DFT (r2SCAN) run on Li₁₄P₂N₆O₃ (P3̄) finished: calculated smallest direct gap = 4.612 eV
DFT (r2SCAN) run on BaTeP₂O₈ (C2/m) finished: hole mass (harmonic mean over directions) = 3.130 m_e
hybrid DFT (HSE06) run on In₂Ga₃Al₃As₈ (P3m1) finished: density = 4.819 g/cm³, mean distance to the nearest neighbour = 2.477 Å, lattice constant a = 4.072 Å, lattice constant c = 26.86 Å, mean distance from the As site to its 4 nearest neighbours = 2.503 Å
DFT (r2SCAN) run on GaAlBP₃ (Cm) finished: volume = 17.2 Å³ per atom
hybrid DFT (HSE06) run on LiO (Cmce) finished: calculated band gap = 5.29 eV [measured: LiO (P63/mmc): optical gap 3.0 eV (powder, 295 K, UV/Vis diffuse reflectance)]
PET-OMAD-S (machine-learned potential) run on YZnPb (P63/mmc) finished: bulk modulus = 60 GPa
DFT (r2SCAN) run on HfSi₃S₈ (C2/m) finished: calculated band gap = 0.66 eV
rev-vdW-DF2 run on VPtSe3Te (Pm) finished: volume = 21.9 Å³ per atom
PBEsol+DMFT run on WTi₂IrO₈ (Cmm2), at a pressure of 15 GPa finished: largest lasting moment of a d shell in the paramagnet = 0.037 μB, largest instantaneous moment of a d shell = 1.195 μB, mass enhancement of the quasiparticles = 1.020
DFT (r2SCAN) run on CuCoSnSe₄ (Imma), +2% biaxial strain parallel to (001) finished: energy relative to the unstrained cell = 5.803 meV/atom, mean in-plane stress, positive in tension = 2.162 GPa
N12-SX run on InRhF₆ (R3̄) finished: calculated band gap = 3.94 eV
hybrid DFT (HSE06) run on Sc₄AsS₄ (C2/m), +4.5% strain along the [100] axis, no transverse cell relaxation finished: density of states within about 0.2 eV of the Fermi level = 0.237 states/eV per atom
DFT (r2SCAN) run on Ta₄Ru (I4/m) finished: volume = 17.0 Å³ per atom
rev-vdW-DF2 run on NbMoTe₄ (P3̄m1), +2% biaxial strain parallel to (0001) finished: volume = 26.7 Å³ per atom
hybrid DFT (HSE06) run on Nb₂Ru (P3̄m1) (remark: without LO-TO splitting) finished: highest zone-center phonon frequency = 255 cm⁻¹
GW (G0W0 from HSE06) run on ZnHgSSe (P3m1) finished: calculated smallest direct gap = 1.502 eV
DFT (r2SCAN) run on Ta8Ru (I4/mmm) finished: density of states within about 0.2 eV of the Fermi level = 0.915 states/eV per atom
hybrid DFT (HSE06) run on Y₅AgSe₈ (I4̄), shear strain of +1.12% between the [001] and [100] directions finished: calculated band gap = 2.34 eV
hybrid DFT (HSE06) run on Pb₃HgSSe₃ (Pm) finished: calculated band gap = 1.06 eV
TPSS run on Fe₂S₃ (R3̄c) finished: calculated band gap = 0.00 eV
hybrid DFT (HSE06) run on Zr₂V₄TaMoGe₄ (I4mm) finished: formation energy = -0.61 eV per atom
DFT-PBEsol run on K2VFCl4 (P4/mmm) finished: reflectance at 589 nm = 8.668 %, refractive index at 589 nm = 1.833, extinction coefficient at 589 nm = 0.036, refractive index at 193 nm = 1.649, extinction coefficient at 193 nm = 0.435
hybrid DFT (HSE06) run on Hg₆ZnCd₅Se₄Te₈ (Fmm2), shear strain of +1.2% between the [100] and [010] directions finished: calculated band gap = 0.50 eV
DFT-PBEsol run on Sr5Bi2OSe (P4/mmm) finished: shear modulus (Hill average) = 26.77 GPa, Young's modulus (Hill average) = 66.08 GPa, elastic constant C11 = 84.13 GPa, elastic constant C12 = 19.64 GPa, elastic constant C13 = 20.96 GPa